Cr3Si-type triniobium aluminide by r²SCAN+SOC => density of electronic states g(E) within roughly 0.2 eV on either side of the Fermi level 1.492 states/eV per atom
C26H18Se2 [P-1] by rVV10 (remark: doubtful: the cell isn't fully relaxed) => volume 10.4 Å3/atom [observed: volume = 11.06 Å³/atom (292 K, diffraction)]
Cs3RhF6 [C2/m], +2% uniaxial strain along [010] by SevenNet-0 (machine-learned potential) => volume 22.4 Å3/atom
arsenopyrite-type rhodium diantimonide by PBEsol+DMFT => highest long-lived on-site d-electron moment in the paramagnetic (PM) phase 0.027 μ_B, largest instantaneous d-shell moment m_inst 1.144 μ_B, ratio of the quasiparticle effective mass to the band mass 1.034
BiOI (bismuth oxyiodide), nanosheet, under an in-plane biaxial strain of +1.5% by WC => hole effective mass (harmonic mean over directions) 0.518 m₀
La2AsBi [Imma] by r²SCAN => ρ 7.019 g cm⁻³, avg. NN distance rNN 3.175 angstrom, unit-cell parameter a 9.078 angstrom, length of lattice vector b 12.86 angstrom, c 9.108 angstrom
Pb8S5Se3 [C2/m], C2/m order with 38% unlike pairs by PBEsol => formation energy per atom -0.54 eV/atom
manganese germanide (Mn8Ge) [I4/mmm], (001)-plane biaxial strain: -0.8% by HSEsol => volume 10.3 Å3/atom
SeS (selenium monosulfide) [P1], at p = 6 GPa by LDA (remark: doubtful) => average electron effective mass 0.78 m₀
lithium molybdenum telluride (Li2MoTe4) [I-42m] by HSE06 => computed lowest direct band-gap energy E_dir 1.072 eV
barium calcium nitride (BaCaN4) [C2], +1.5% shear, axes [001] and [010] by HSE06 => density of electronic states g(E) within roughly 0.2 eV on either side of the Fermi level 0.325 states/eV per atom
Au2ClF3 [P-1] by mBEEF (remark: doubtful: it includes the strain energy of another functional's geometry) => formation energy per atom -0.82 eV/atom
vanadium cobalt germanide (VCoGe2) [P4/nmm], (001)-plane biaxial strain: +1% by HSE06 => computed Eg 0.00 eV
Ba3Al2O6 [I4/mmm] by PBEsol => volume 14.5 Å3/atom
PbHgSeTe [P3m1] by r²SCAN => computed lowest direct band-gap energy E_dir 0.469 eV
BaSrCa2As2O [I4mm] by HSE06 => average electron effective mass 0.26 m₀
lanthanum yttrium silver oxide (LaY3Ag4O4) [I4mm], (100)-plane biaxial strain: -2% by PBEsol => density of electronic states g(E) within roughly 0.4 eV on either side of the Fermi level 0.210 states/eV per atom, ΔE vs. the undeformed cell 8.281 meV per atom, half-trace of the in-plane stress tensor (compression negative) -3.592 GPa
lead titanium ruthenium oxide (Pb2TiRuO6) [P4/mmm] by MACE-MPA-0 (machine-learned potential) => frequency of the lowest Γ-point optical mode (negative values denote imaginary frequencies) -100.8 cm-1
TiTaMo4 intermetallic [Cmmm] by RPA@r²SCAN => formation energy per atom -0.16 eV/atom
Y4AlP5 [I4/m] by PBEsol => formation energy per atom -1.31 eV/atom
C20H16 [P-1] by TPSS (remark: doubtful) => hole effective mass (harmonic mean over directions) 3.408 m₀
titanium niobium molybdenum sulfide (TiNb2MoS8) [Imm2], at p = 1.5 GPa by r²SCAN+D3(BJ) => unit-cell parameter a 3.261 angstrom, length of lattice vector b 23.71 angstrom, c 5.706 angstrom, ρ 4.412 g cm⁻³, avg. NN distance rNN 2.429 angstrom, minimum first-shell distance around Nb 2.451 angstrom
CrAsSe [Pca21], 90° spin spiral by LDA+U => highest spin moment of any atom 3.035 μ_B, ΔE relative to the FM-initialised state 42.26 meV per Cr atom
HgZn7S6Se2 [P3m1] by SOGGA11-X => computed lowest direct band-gap energy E_dir 3.929 eV, median of the energy distribution of optical transitions 9.068 eV
V3Rh2Pt intermetallic [P4/mmm] by r²SCAN => formation energy per atom -0.47 eV/atom
titanium silicide (Ti3Si) [Fm-3m] by HISS => density of electronic states g(E) within roughly 0.2 eV on either side of the Fermi level 0.274 states/eV per atom, spin polarisation near the Fermi level -34.48 %, highest spin moment of any atom 1.693 μ_B
CoNi4Pd3 intermetallic [Cmmm] by r²SCAN => volume 12.4 Å3/atom
TlPbIBr2 [Cmc21] by LDA (remark: doubtful: it includes the strain energy of another functional's geometry) => formation energy per atom -0.98 eV/atom
TaIr3Ga2 [P4/mmm], at 5 GPa by r²SCAN+rVV10 => volume 14.2 Å3/atom
Cr3GaHfSe8 [R3m], spins 120° order by HSE06 => net spin moment 0.00 μB per atom
Hf4AuCu2Ga intermetallic [R-3m] by SOGGA => formation energy per atom -0.28 eV/atom
MoGa2SbO8 [Cmmm] by SCAN (remark: not the ground state) => net spin moment 0.08 μB per atom